HfWN (P31m)
functional: rSCAN
density of states within about 0.4 eV of the Fermi energy: 0.288 states/eV per atom

Nb<sub>2</sub>CS<sub>2</sub>, two-dimensional (2D) nanosheet
functional: BLYP
work function φ: 5.35 eV

cubic perovskite potassium trifluoronickelate, neutral Ni vacancy (V<sub>Ni</sub>), calculated in a cell of 40 atoms
functional: DFT-r2SCAN
net μ<sub>spin</sub> per cell: 0.000 μ_B
largest local spin magnetic moment μ<sub>spin</sub>: 1.689 μ_B

lithium aluminum disulfide (LiAlS<sub>2</sub>) (P3m1), (11-20) surface plane, thickness t = 9.4 Å
functional: DFT-PBEsol
electron affinity χ: 3.75 eV

elemental gallium (Ga), (010) thin film, ≈12 Å thick, Ga → As substitution at the outermost Ga sites
functional: DFT-PBE
mean distance to the closest neighbouring atom: 2.585 Å
thickness excluding van der Waals radii: 9.594 Å
nearest-neighbour separation between a substitutional atom and the host film: 2.630 Å

Cd<sub>2</sub>HgS<sub>2</sub>Se (Cm), neutral S vacancy (V<sub>S</sub>) (next to 3 Cd and 1 Hg), calculated in a cell of 36 atoms
functional: DFT (LDA)
average outward displacement of the defect's nearest neighbors: -0.346 Å
largest displacement of a host atom: 1.219 Å

GaAl5As6 (Cm), Ge substituting for As (site 1 of 6), 1 in 18
functional: DFT-r2SCAN
a-axis lattice constant: 14.91 Å
cell parameter along the b axis: 3.997 Å
c: 9.581 Å
average nearest-neighbor distance at the 4-coordinate dopant site: 2.435 Å
relative variation of the volume per atom: 0.255 %

indium monophosphide (InP), (110) surface plane, thickness t = 12.4 Å
functional: DFT (LDA)
electron affinity χ: 4.31 eV
observed: electron affinity 4.4 eV ((110) face, derived from the photoelectric threshold)

HfTaSe<sub>4</sub> (C2/m), two-dimensional (2D) nanosheet, 1L
functional: optB88-vdW
work function φ: 5.00 eV

L12 TaCo3 (Pm-3m), (111) surface, 4.1 Å film
functional: WC
density of states within about 0.2 eV of the Fermi energy: 1.846 states/eV per atom

Na2Zn2S3 (P21/c)
functional: PET-OMAD-S (machine-learned potential)
volume per atom: 21.1 Å³/atom

PtCuAl3 (P3m1), (11-20) surface, 4.2 Å film
functional: DFT-PBE
density of states within about 0.2 eV of the Fermi energy: 0.383 states/eV per atom

α-cristobalite GeO2 (P41212), (001) surface, 7.3 Å film
functional: DFT-PBE
ionization potential: 8.09 eV

GaSn (I-4m2)
functional: DFT-PBE
a-axis lattice constant: 5.549 Å
c: 3.097 Å
mass per unit volume: 6.564 g/cc
mean distance to the closest neighbouring atom: 2.880 Å
minimum nearest-neighbour distance: 2.880 Å

magnesium metasilicate (MgSiO<sub>3</sub>), (100) thin film, ~10 Å thick, indexed on the ordered crystal's axes, outermost Si replaced by Sn
functional: vdW-DF2
electron affinity χ: 4.37 eV

Co<sub>2</sub>Al<sub>5</sub> (P6<sub>3</sub>/mmc), Ni incorporated on the Al sublattice (Ni<sub>Al</sub>) (next to 10 Al and 3 Co), site fraction 1/20
functional: DFT-r2SCAN
a-axis lattice constant: 7.554 Å
c: 7.493 Å
average nearest-neighbor distance at the 13-coordinate dopant site: 2.727 Å
relative variation of the volume per atom: -1.379 %

ordered TiSi<sub>0.75</sub>Ge<sub>0.25</sub> (Fmmm), neutral Si vacancy (V<sub>Si</sub>) (next to 2 Ge, 2 Si and 8 Ti), calculated in a cell of 32 atoms
functional: rev-vdW-DF2
density of states within about 0.4 eV of the Fermi energy: 0.713 states/eV per atom

zinc-blende GaSb (F-43m)
functional: rev-vdW-DF2
volume per atom: 30.2 Å³/atom

NbVO<sub>5</sub> (Cm), (010) surface plane, thickness t = 9.2 Å
functional: PBE0+D3(BJ)-ATM
ionization potential: 8.17 eV

ordered Hf<sub>0.5</sub>Zr<sub>0.5</sub>N (P-6m2), (11-20) surface plane, thickness t = 7.9 Å
functional: DFT-PBE
work function φ: 3.86 eV

Ba<sub>2</sub>YCu<sub>3</sub>O<sub>8</sub> (P4/mmm), neutral Cu vacancy (V<sub>Cu</sub>) (6-fold site), calculated in a cell of 28 atoms
functional: DFT-PBE
density of states within about 0.4 eV of the Fermi energy: 0.703 states/eV per atom

graphite (carbon) (P6<sub>3</sub>/mmc), neutral C vacancy (V<sub>C</sub>) (site 1 of 2), vs. pure elements, 36 atoms/cell
functional: DFT (LDA)
remark: doubtful: it includes the strain energy of another functional's geometry
E<sub>f</sub>: 8.22 eV

TaNb<sub>2</sub>C<sub>3</sub> (Immm), (010) surface plane, thickness t = 4.5 Å
functional: DFT-r2SCAN
calculated bandgap energy: 0.00 eV

WC-type NbN (P-6m2), (11-20) surface, 4.4 Å film
functional: DFT-PBE
density of states within about 0.2 eV of the Fermi energy: 0.912 states/eV per atom